DFT results

## tetragonal lanthanum oxyfluoride (space group P4/nmm)
PET-OMAD-S+D3(BJ) (machine-learned potential) results
GH: 68.44 GPa
E_VRH: 170.8 GPa
energy relative to the R-3m phase: 30.64 meV per atom
Poisson's ratio (Voigt–Reuss–Hill average): 0.248
longitudinal sound velocity vl (polycrystalline): 5.891 km/s
polycrystalline shear wave velocity: 3.410 km/s

## Cu (space group Fm-3m)
rev-vdW-DF2 results
elastic stiffness coefficient c44: 79.75 GPa
Poisson's ratio (Voigt–Reuss–Hill average): 0.343
longitudinal sound velocity vl (polycrystalline): 4.967 km/s
polycrystalline shear wave velocity: 2.428 km/s
Debye temperature derived from elastic moduli: 355.3 K
expt.: C44 = 75 GPa (from elastic measurements), Poisson's ratio = 0.343 (A1 (fcc)), longitudinal speed of sound = 5.01 km/s (298 K), transverse speed of sound = 2260 m/s (mean value), Debye temperature = 315 K (fcc, mean value)

## Sn2S3Se (space group P3m1), +0.5% biaxial strain in the (0001) plane
optB88-vdW results
conduction-band effective mass: 0.35 m0

## PbHgSeTe (space group R3m)
PBEsol results
remark: without LO-TO splitting
top zone-centre optical mode: 124 1/cm

## thortveitite-type magnesium pyroarsenate, -3% biaxial strain in the (010) plane
PET-OMat-S (machine-learned potential) results
strain energy: 10.66 meV per atom
average in-plane stress (σxx + σyy)/2 (tensile > 0): -4.652 GPa

## HfZrO4 (space group P-3m1), +4.5% shear strain between [1-100] and [11-20]
PBE+D3(BJ) results
calculated band gap: 4.09 eV

## TaWRh3Cu (space group R3m)
LDA results
E_form: 0.01 eV/atom

## ZrGe2SiO8 (space group Imm2), at 4 GPa
LDA results
conduction-band effective mass: 0.34 m0

## HfSnCl6 (space group P312), at 3 GPa
PBE+D3(BJ) results
V/N: 25.4 Å^3/atom

## Cd2PbGeAs4 (space group I-4)
PBEsol results
V/N: 27.2 Å^3/atom

## SiO2 (space group P6222), +1.5% biaxial strain in the (0001) plane, other dimensions held
PBE0@PBE results
calculated minimum direct energy gap: 8.315 eV
expt.: unstrained SiO2 (P42/mnm): optical gap = 8.75 eV (single crystal, 290 K, optical absorption threshold)

## HfZrN2 (space group P-6m2)
PBEsol results
E_form: -1.89 eV/atom